{"formula": "Na2SrSnO4", "sg": "P-6m2", "case": "+0.8% axial strain in the [0001] direction", "xc": "PBE", "calculated smallest direct gap [eV]": 1.119}
{"formula": "HfWO5", "sg": "I4mm", "xc": "r2SCAN", "remark": "doubtful: it includes the strain energy of another functional's geometry", "formation energy [eV per atom]": -2.76}
{"formula": "Pb6C5Ge", "sg": "P3m1", "xc": "LDA", "remark": "doubtful: this method may have relaxed the cell to another structure than the given one", "formation energy [eV per atom]": 1.40}
{"formula": "MgGa2GeN4", "sg": "I-4", "case": "+3% biaxial strain in the (110) plane, other dimensions held", "xc": "PBEsol", "static dielectric constant": 11.0}
{"formula": "TaPbSe2", "sg": "P-6m2", "case": "at 3 GPa", "xc": "PBEsol", "lattice constant a [Å]": 3.375, "lattice constant c [Å]": 9.250, "density [g/cm³]": 9.937, "mean distance to the nearest neighbour [Å]": 2.663, "shortest distance from Pb to its first shell of neighbours [Å]": 2.958, "longest distance from Pb to its first shell of neighbours [Å]": 2.958, "expt.": "TaPbSe2 (alpha phase, hexagonal, P-6m2) at ambient pressure: a = 3.45, c = 9.35 Å (X-ray diffraction)"}
{"formula": "SnSSe", "sg": "Cc", "case": "-0.8% axial strain in the [010] direction", "xc": "PBEsol", "calculated band gap [eV]": 1.24, "expt.": "SnSSe (alloy, P-3m1): band gap 1.59 eV (nanostructure, diffuse reflectance)"}
{"formula": "ScVAlAs", "sg": "Pm", "case": "[100], [010] shear strain component = +3.38%", "xc": "PET-OMat-S (machine-learned potential)", "energy relative to the unstrained cell [meV/atom]": 3.057, "shear stress [GPa]": 1.696}
{"formula": "ordered GeSe0.375Te0.625", "sg": "Cm", "xc": "LDA", "hole mass (harmonic mean over directions) [m_e]": 0.300}
{"formula": "InGaO3", "sg": "P63/mmc", "case": "keeping the LuGaO3 lattice", "xc": "PBE0@PBE", "calculated band gap [eV]": 3.24, "expt.": "unstrained InGaO3 (β-Ga2O3 type, C2/m): band gap 3.3 eV (approximate)"}
{"formula": "2H-WSe2", "sg": "P63/mmc", "case": "+3.6% isotropic strain within the (0001) plane", "xc": "PET-OMat-S+D3(BJ) (machine-learned potential)", "remark": "without LO-TO splitting", "highest zone-center phonon frequency [cm⁻¹]": 293, "expt.": "unstrained WSe2 (P63/mmc): highest zone-centre phonon 310 cm⁻¹ (resonant Raman scattering)"}
{"formula": "Sr2Si", "sg": "Fm-3m", "case": "on the lattice of Ca2Si", "xc": "BLYP+D3(BJ)", "calculated smallest direct gap [eV]": 0.252}
{"formula": "Sn2F3I", "sg": "Cmcm", "case": "+1% axial strain in the [100] direction", "xc": "HSE06@PBE", "calculated smallest direct gap [eV]": 3.231}
{"formula": "CuAlNF", "sg": "P3m1", "xc": "WC", "remark": "without LO-TO splitting", "highest zone-center phonon frequency [cm⁻¹]": 783}
{"formula": "Hf3ZrO8", "sg": "Pmmm", "xc": "vdW-DF-cx", "remark": "doubtful: it includes the strain energy of another functional's geometry", "formation energy [eV per atom]": -3.78}
{"formula": "B2NP", "sg": "P3m1", "xc": "r2SCAN", "mean electron effective mass [electron masses]": 0.41}
{"formula": "FePt2Ni", "sg": "P4/mmm", "xc": "LDA", "remark": "doubtful", "mean Fermi velocity [10⁵ m/s]": 3.030}
{"formula": "HfN", "sg": "P-6m2", "xc": "LDA", "formation energy [eV per atom]": -1.81, "expt.": "HfN (NaCl type, Fm-3m): formation enthalpy -369.4 kJ/mol"}
{"formula": "SrLiSn", "sg": "P63/mmc", "xc": "TPSS", "volume [Å³ per atom]": 28.6}
{"formula": "tetragonal rutile SnO2", "xc": "GW (G0W0@PBE)", "calculated band gap [eV]": 1.91, "expt.": "band gap 3.6 eV (bulk)"}
{"formula": "TiGe", "sg": "P63/mmc", "case": "started as wurtzite", "xc": "r2SCAN", "volume [Å³ per atom]": 21.4}
{"formula": "Ba2SrZr3O9", "sg": "P4/mmm", "xc": "rigid-ion Morse (force field)", "shear modulus (Hill average) [GPa]": 102.5, "Young's modulus (Hill average) [GPa]": 258.5, "elastic constant C11 [GPa]": 383.1, "elastic constant C12 [GPa]": 80.08, "elastic constant C13 [GPa]": 79.12, "elastic constant C33 [GPa]": 383.6}
{"formula": "Ag3Cu4Al5", "sg": "Cmm2", "xc": "PBE", "density of states within about 0.4 eV of the Fermi level [states/eV per atom]": 0.286}
{"formula": "CaPd2P2", "sg": "I4/mmm", "case": "+3% biaxial strain in the (001) plane", "xc": "PBEsol", "strain normal to the (001) plane [%]": -2.747}
{"formula": "Li2Zn4PtNi", "sg": "R-3m", "xc": "PET-OMat-S (machine-learned potential)", "formation energy [eV per atom]": -0.41}
{"formula": "Ca2TiRuO6", "sg": "P4/mmm", "xc": "MACE-MPA-0 (machine-learned potential)", "bulk modulus [GPa]": 176}
{"formula": "Fe2Si3", "sg": "P-4c2", "case": "+1.5% uniaxial strain along [100], other dimensions held", "xc": "PBEsol", "remark": "doubtful: the gap is so narrow that the bands may be inverted", "hole mass (harmonic mean over directions) [m_e]": 0.587}
{"formula": "ordered Mg0.75Zn0.25O", "sg": "Cmmm", "xc": "r2SCAN", "energy relative to the P3m1 structure [meV/atom]": -77.95}
{"formula": "NbWS4", "sg": "P-3m1", "case": "-1.5% isotropic strain within the (0001) plane", "xc": "PBE+D3(BJ)", "volume [Å³ per atom]": 17.5}
{"formula": "Hf3Nb2C5", "sg": "I4/mmm", "xc": "PET-MAD-S 1.6 (machine-learned potential)", "remark": "without LO-TO splitting", "highest zone-center phonon frequency [cm⁻¹]": 631}
{"formula": "IrPtNi2Si4", "sg": "Pm", "xc": "PBEsol", "volume [Å³ per atom]": 13.3}
{"formula": "HfZrV2Si2Ge2", "sg": "Pmm2", "case": "-2.25% axial strain in the [001] direction", "xc": "PBEsol", "remark": "doubtful", "energy relative to the unstrained cell [meV/atom]": 1.451}
{"formula": "GeSi5", "sg": "C2/m", "xc": "PBEsol", "mean distance from the Ge site to its 4 nearest neighbours [Å]": 2.394}